Computed values

We ran DFT-PBEsol on Te_I in RaBiO2I [#63] (1 in 8) (remark: doubtful: the cell isn't fully relaxed) and found that its net μ_spin per cell is 1 μ_B and its maximum local spin moment is 0.642 μ_B. When Cd_Zn (site 4 of 4) in ordered Hg0.5Zn0.5Se [#156] (1 in 12) is calculated with rev-vdW-DF2 (remark: doubtful: it includes the strain energy of another functional's geometry), the energy of substitution is 0.1 eV. When the (100) face of CaRhNiSi2 [#119] (5.9 Å film) is calculated with DFT-HSE06, the average DOS within approximately ±0.2 eV of the Fermi level is 0.405 states/eV per atom. When V_Au^{0} (8-fold site) in Au8Ga2Sb [#2] (33-atom cell, from the pure elements) is calculated with DFT-PBEsol, the formation enthalpy is 0.3 eV. When the (100) face of LaYCrN4 [#11] (10.5 Å film) is calculated with DFT-HSE06, the calculated minimum direct band gap is 2.098 eV. We ran DFT-r2SCAN on the (100) face of Y4Ga2O [#139] (4.5 Å film) (remark: doubtful: the cells may differ in a second way, such as a distortion that only some of them made, so their differences needn't come from the stated change) and found that its specific surface energy is 1.1 J/m2. We ran r2SCAN+SOC on V_Mo^{0} in TaNbMoP3 [#8] (36-atom cell, from the pure elements) (remark: doubtful: it includes the strain energy of another functional's geometry) and found that its formation enthalpy is 3.1 eV. When V_In^{0} (12-fold site) in BaPt4In6 [#187] (33-atom cell, from the pure elements) is calculated with DFT-PBEsol, the formation enthalpy is 1.8 eV. When a freestanding sheet of SnZrBr6 [#12] (1 layer) is calculated with rVV10, the electron band mass is 0.72 m0. We ran r2SCAN+D3(BJ) on As_S (site 3 of 4) in Ca2GeS4 [#4] (1 in 16) and found that its energy of substitution is 2.5 eV. When a sheet of TlCl2Br [Cm] (2 layers) is calculated with DFT (LDA) (remark: doubtful), the E_vac − E_CBM is 5.6 eV. When Cr_Al in Ta2AlC MAX phase (1 in 8) is calculated with HSE12s (remark: doubtful), the net μ_spin per cell is 3.815 μ_B. When Bi2S2Se [#166] is calculated with rVV10, the bulk modulus K is 38 GPa. We ran vdW-DF2 on ordered Ta0.5Nb0.5W3 [#44] and found that its average DOS within approximately ±0.2 eV of the Fermi level is 0.368 states/eV per atom. When Y3PtAu2In3 [#189] is calculated with DFT-HSE06, the calculated energy gap is 0.0 eV. We ran DFT-HSE06 on F_i^{0} in LiCaGaF6 [#149] (27-atom cell, from the pure elements) and found that its formation enthalpy is 1.2 eV. When the (110) face of TiVMoPt [#216] (4.3 Å film) is calculated with MS0 (remark: doubtful: it includes the strain energy of another functional's geometry), the specific surface energy is 2.5 J/m2. When V_S^{0} (site 3 of 10) in Hf2ZrSn2S10 [#8] (30-atom cell) is calculated with r2SCAN+D3(BJ), the mean outward displacement of first-shell atoms from the defect site is 0.407 Å and the maximum host-atom displacement is 0.566 Å. When HfTaS2Se2 [#8] is calculated with PET-MAD-S 1.6 (machine-learned potential) (remark: doubtful: it includes the strain energy of another functional's geometry), the ΔHf is -1.4 eV atom⁻¹. We ran DFT-HSE06 on V_La^{0} (site 1 of 4) in CaLa9Y2 [#123] (24-atom cell) and found that its average DOS within approximately ±0.4 eV of the Fermi level is 1.274 states/eV per atom. When the (110) surface of Cs4CrTe4 [I-42m] (21.2 Å film) is calculated with DFT-r2SCAN, the E_vac − E_CBM is 3.1 eV. We ran DFT-r2SCAN on the (001) face of Ta2Mn [#139] (19.3 Å film) and found that its specific surface energy is 3.4 J/m2. When the (010) face of ordered In0.4Al0.6As [#8] (6.2 Å film) is calculated with DFT-r2SCAN, the E_vac − E_CBM is 4.7 eV. When Nb6Mo5Al [Immm] is calculated with r2SCAN+SOC, the calculated energy gap is 0.0 eV. We ran r2SCAN+SOC on the (111) face of Hf6Zr2N [#225] (10.3 Å film) (remark: doubtful: it includes the strain energy of another functional's geometry) and found that its specific surface energy is 1.9 J/m2. We ran PET-OMat-S (machine-learned potential) on Se substituting for Nb in ferroelectric LiNbO3 [R3c] (1 in 8) and found that its energy of substitution is 7.6 eV. We ran DFT-HSE06 on the (001) face of CrBr2 [#136] (7.5 Å film) and found that its ionization potential is 6.5 eV. When the (100) surface of Au3InAl [P21/m] (10.8 Å film) is calculated with r2SCAN-L (remark: doubtful: it includes the strain energy of another functional's geometry), the specific surface energy is 0.5 J/m2. We ran DFT-PBEsol on LaGe3 [#166] and found that its a is 6.337 Å and its c-axis length is 21.77 Å. As measured, LaGe3 (R-3m) has a = 6.376, c = 22.272 Å (powder X-ray diffraction). We ran DFT (LDA) on Zn_Hg (site 3 of 3) in Hg3SSe2 [#9] (1 in 18) and found that its calculated highest occupied to lowest unoccupied eigenvalue gap is 0.000 eV. We ran rVV10 on P_S (site 3 of 3) in Ta2WS5Se [#8] (1 in 20) and found that its average DOS within approximately ±0.4 eV of the Fermi level is 0.580 states/eV per atom. When the (001) surface of Mg4ZnIn5 [P-1] (13.5 Å film) is calculated with OFR2 (remark: doubtful: it includes the strain energy of another functional's geometry), the specific surface energy is 0.6 J/m2.